Computed values

At the SevenNet-l3i5 (machine-learned potential) level, rhombohedral barium titanate (-1.2% uniaxial strain along [1-100]) shows a volume of 13.5 Å³/atom. In experiments on unstrained BaTiO3 (R3m), the volume is 12.85 Å³/atom (diffraction).

According to PET-OMAD-S (machine-learned potential), InAl2As3 (P3m1) has a volume of 24.6 Å³/atom.

At the GGA-PBE level, Ga2Pb (Fd-3m) shows a volume of 23.5 Å³/atom.

According to PET-OMat-S (machine-learned potential), spinel hafnium(IV) nitride has a volume of 13.3 Å³/atom. As measured, Hf3N4 (I-43d) has a volume of 10.75 Å³/atom (diffraction).

According to GGA-PBEsol, SnSiO4 (P2_1, no. 4) has a volume of 17.9 Å³/atom.

According to GFN1-xTB (tight binding), AuB3P3 (Pm, no. 6) has a volume of 17.2 Å³/atom.

According to SevenNet-l3i5 (machine-learned potential), lithium bismuthate (R3, no. 146) has a volume of 13.2 Å³/atom.

At the GGA-PBEsol level, LaTi2SbO6 (Cm) (at 8 GPa) shows a volume of 11.6 Å³/atom.